Computed values

According to PBE0@PBE, InTe [R3m] has a calculated Eg (direct) of 1.171 eV. Experimentally, InTe (I4/mcm) has a band gap of 0.22 eV (polycrystal, optical absorption). At the r2SCAN level, the (100) surface of GaAl2SbAs2 [I-4m2] (8.4 Å film) shows an E_surf of 0.7 J m⁻². At the LAK level, rock-salt barium monoxide(001) [Fm-3m] (16.8 Å thin film) shows an ionization potential (IP) of 3.3 eV. Experiment gives BaO (Fm-3m) an ionisation energy of 5 eV (photoemission threshold). At the PBEsol level, the (10-10) surface of Al2S3 (aluminium sulphide) [R-3c] (3.5 Å thin film) shows a mean nearest-neighbour (NN) spacing of 2.281 angstrom, a slab thickness between the outermost nuclei of 2.474 angstrom and a minimum nearest-neighbour distance of 2.240 angstrom. At the PBE level, the (110) surface of HfTiGe2Si2 [F222] (4.4 Å film) shows an electron work function of 4.4 eV. At the SevenNet-l3i5 (machine-learned potential) level, ordered Al0.5In0.5P0.5As0.5 [I212121] shows an enthalpy of formation of -0.4 eV atom⁻¹. At the PBEsol level, the (100) surface of beta-tin-type InSb [I-4m2] (14.5 Å film) shows an electronic DOS in a window of about ±0.2 eV centered on the Fermi energy of 0.473 states/eV per atom. According to PBEsol, the point defect Ge_Si (10-fold site) in titanium nickel silicide (Ti3NiSi4) [Pm] (25% Ge-doped) has an a-axis length of 5.019 angstrom, a b lattice parameter of 4.030 angstrom, a c lattice constant of 5.736 angstrom, a ⟨d⟩ from the doped site to its 10 NNs of 2.614 angstrom and a per-atom volume change ΔV/V0 of 1.760 %. According to LDA, GeSi2N4(010) [P21/m] (4.4 Å thin film) has an ionization potential (IP) of 6.2 eV. At the LDA level, the point defect S_Se× (next to 2 Sn and 1 Zr) in ZrSnS2Se2 [Pm] (24 atoms per supercell) (remark: doubtful) shows an electronic DOS in a window of about ±0.4 eV centered on the Fermi energy of 0.193 states/eV per atom. According to PBE, a 2D slab of Sc3Sb5Te12 has an enthalpy of formation of -0.5 eV atom⁻¹. At the PBEsol level, Mn substituting for Cr in Li2Cr3TeO8 [R-3m] (1 in 6) shows a substitutional energy of 0.9 eV. At the PET-MAD-S 1.6 (machine-learned potential) level, the (100) surface of thorium copper silicide (ThCu2Si2) [I4/mmm] (8.2 Å thin film) shows an E_surf of 1.7 J m⁻². At the PBEsol level, Nb substituting for Hf in HfO2 [P42/nmc] (under -2% of biaxial strain in the (001) plane, 1 in 8) (remark: doubtful) shows a maximum local spin moment of 0.453 Bohr magnetons. According to LDA, ordered In0.5Al0.5N(11-20) [P3m1] (8.2 Å thin film) has an electron affinity of 4.5 eV. According to PBEsol, iron nickel boride (Fe3NiB2) [Fmm2] has an a-axis length of 4.164 angstrom, a b lattice parameter of 7.036 angstrom, a c lattice constant of 7.094 angstrom, a mass density of 7.920 g/cc, a mean nearest-neighbour (NN) spacing of 2.118 angstrom and an average distance from Fe to its 15 nearest neighbors of 2.458 angstrom. According to SevenNet-0 (machine-learned potential), ordered Mg0.5Zn0.5SiO3 [R3] has a G_VRH of 87.60 GPa, a Young's modulus E in the Hill approximation of 225.8 GPa, a highest zone-center phonon frequency of the computed cell of 771.2 cm^-1, a formation energy referenced to the R-3 phases of ZnSiO3 and MgSiO3 of -6.055 meV atom⁻¹, a Poisson's ratio νH in the Hill approximation of 0.289 and a longitudinal wave velocity of the polycrystalline aggregate of 8.221 km s⁻¹. According to PBE+D3(BJ), the point defect Li_i× in potassium telluride (K5Te3) [I4/m] (K-rich case, periodic cell with 32 atoms) (remark: doubtful: it includes the strain energy of another functional's geometry) has an E_f of -1.1 eV. According to PBE+D3(BJ), S substituting for N in willemite-II Si3N4 [I-43d] (1 in 16) (remark: doubtful: it includes the strain energy of another functional's geometry) has a substitutional energy of 5.1 eV. According to PBEsol, B2 TiZn has an a-axis length of 3.098 angstrom, a mass density of 6.322 g/cc, a mean nearest-neighbour (NN) spacing of 2.683 angstrom and a minimum nearest-neighbour distance of 2.683 angstrom. Experimentally, it has a = 3.146 Å (B2 (CsCl type)). According to PBE0, ordered Ga0.5Al0.5ScO3 [R3] (remark: doubtful: it includes the strain energy of another functional's geometry) has a formation energy referenced to the R3 phases of GaAl3O6 and GaSc3O6 of 18.25 meV atom⁻¹. At the HSE06 level, a 2D slab of ScTeCl (biaxially strained in-plane by +1%) (remark: doubtful) shows an ionization potential (IP) of 5.0 eV. At the PBEsol level, AlBN2 [Pmc21] shows an a-axis length of 2.817 angstrom, a b lattice parameter of 5.015 angstrom and a c lattice constant of 4.559 angstrom. At the revPBE+D3(BJ) level, the (101) surface of rutile SnO2 [P42/mnm] (10.8 Å film) shows an ionization potential (IP) of 7.1 eV. In experiments on SnO2 (rutile, P42/mnm), the ionisation energy is 8.5 eV.